First-principles data

pyrite PtN2, +1% uniaxial strain along [001]
functional: hybrid DFT (HSE06)
remark: doubtful
CBM effective mass: 0.63 m₀

CTe2 (P-3m1)
functional: rSCAN
mean density of states in a window of roughly ±0.2 eV centred on E_F: 0.598 states/eV per atom
average v_F: 7.047 10⁵ m/s

InAgTe2 (Pmn21)
functional: DFT (r2SCAN)
theoretical bandgap: 0.0 eV
experiment: InAgTe2 (I-42d): band gap 1.0 eV (bulk)

HfZn3Ga3 (R-3m), -0.5% biaxial strain in the (0001) plane
functional: DFT-PBEsol
volume: 17 Å3/atom

Ca4PSe2Cl (I4/mmm)
functional: SCAN+rVV10
remark: doubtful
CBM effective mass: 0.41 m₀

HfTaW2Ge2 (P4mm)
functional: vdW-DF-cx
mean density of states in a window of roughly ±0.2 eV centred on E_F: 0.677 states/eV per atom

PtRhScCd (F-43m)
functional: PET-MAD-S 1.6 (machine-learned potential)
volume: 17 Å3/atom

1T-NbSe2, -1.2% uniaxial strain along [11-20]
functional: optB88-vdW
mean density of states in a window of roughly ±0.2 eV centred on E_F: 0.619 states/eV per atom
average v_F: 4.433 10⁵ m/s
E(ε) − E(0): 1.006 meV atom⁻¹
uniaxial stress (tension positive): -1.382 GPa

Sb4MnSe8 (R-3m), +2.4% biaxial strain in the (0001) plane
functional: DFT (r2SCAN)
mean density of states in a window of roughly ±0.4 eV centred on E_F: 0.417 states/eV per atom
spin polarization P close to the Fermi level: 12.19 %
largest on-site spin moment: 4.271 μB
E(ε) − E(0): 7.639 meV atom⁻¹
mean biaxial stress (tension positive): 1.932 GPa

CoMo4Nb (F-43m)
functional: PBEsol+DMFT
remark: not the ground state
largest long-lived d-shell local moment in the paramagnetic state: 0.904 μB
instantaneous d-shell moment (maximum over sites): 1.756 μB
effective mass enhancement: 1.458

AlNiCoNb (F-43m)
functional: revTPSS
remark: doubtful: the cell isn't fully relaxed
θ_D from the mean sound velocity: 370.8 K

AlNi4Ca4 (C2/m)
functional: r²SCAN+rVV10
volume: 20 Å3/atom

Cu5Ir3Ti8 (P4mm), on the lattice of Ti8Co3Cu5
functional: DFT (r2SCAN)
mean density of states in a window of roughly ±0.4 eV centred on E_F: 0.767 states/eV per atom

Cd2BaP2 (P-3m1), +3% biaxial strain in the (11-20) plane
functional: DFT (r2SCAN)
theoretical bandgap: 0.9 eV
experiment: unstrained Cd2BaP2 (P-3m1): band gap 1.46 eV (powder, photoluminescence)

AlTa2HfC3 (R3m)
functional: PET-OMat-S (machine-learned potential)
volume: 13 Å3/atom

Al2In3Sc2N7 (I4mm)
functional: r²SCAN-L
remark: doubtful: the gap is so narrow that the bands may be inverted
m_h* (harmonic average over directions): 0.589 m₀

AlCu2Rh2Ti3 (Pmm2), +1.6% biaxial strain in the (001) plane
functional: DFT-PBEsol
mean density of states in a window of roughly ±0.2 eV centred on E_F: 0.919 states/eV per atom
E(ε) − E(0): 1.062 meV atom⁻¹
mean biaxial stress (tension positive): 0.929 GPa

AlTaNi2 (P4/mmm)
functional: SevenNet-l3i5 (machine-learned potential)
remark: without LO-TO splitting
maximum zone-center phonon frequency (no LO-TO splitting): 253 cm-1

AuNa2K3O2Te (P-4m2), +2% biaxial strain in the (001) plane
functional: DFT (r2SCAN)
theoretical bandgap: 1.8 eV

Ni7Fe (P-6m2)
functional: PET-OMat-S (machine-learned potential)
lowest optical-branch frequency at the BZ center (negative for an imaginary mode): 136.1 cm-1

GaMoO4 (Cmmm)
functional: MACE-MPA-0 (machine-learned potential)
remark: doubtful: it relaxed to a cell whose proportions differ from the given one's by over 8%
lowest optical-branch frequency at the BZ center (negative for an imaginary mode): 112.0 cm-1

β-Li3N, +4.5% shear strain between [11-20] and [1-100]
functional: DFT (r2SCAN)
CBM effective mass: 0.35 m₀

Ni2CoSi2 (I4/mmm)
functional: rSCAN
magnetization M: 0.4 μB/atom

SnNiCo2 (P4/mmm)
functional: DFT-PBEsol
remark: doubtful: it relaxed to a cell whose proportions differ from the given one's by over 8%
magnetization M: 0.5 μB/atom

Fe4LaCaGe4 (P4/mmm)
functional: DFT (r2SCAN)
C13: 63.38 GPa
C33: 157.8 GPa
C44: 42.53 GPa
largest on-site spin moment: 2.872 μB
isotropic Poisson ratio (VRH): 0.283
longitudinal wave velocity of the polycrystalline aggregate: 4.879 km/s

TaMoNiAl9 (R3), at 5 GPa
functional: DFT-PBEsol
volume: 15 Å3/atom

CdGa4As4Se (Cm)
functional: B3LYP
theoretical minimum direct band gap: 1.338 eV

SnAg3Sr4 (Pmm2)
functional: DFT-PBEsol
mean density of states in a window of roughly ±0.2 eV centred on E_F: 0.688 states/eV per atom

Au5La (P6/mmm), on the lattice of PuAu5
functional: PBEsol+SOC
theoretical bandgap: 0.0 eV

Mo4Cr3WMn4Mg4 (P-43m)
functional: SevenNet-l3i5 (machine-learned potential)
volume: 14 Å3/atom

hexagonal ZrO, at 20 GPa
functional: TPSS
volume: 12 Å3/atom
experiment: ZrO (Fm-3m) at ambient pressure: volume 12.33 Å³/atom (diffraction)

Al2CrNb3Ge2 (P3m1)
functional: DFT-PBEsol
remark: not the ground state
mean density of states in a window of roughly ±0.2 eV centred on E_F: 0.735 states/eV per atom
spin polarization P close to the Fermi level: 15.92 %
largest on-site spin moment: 1.342 μB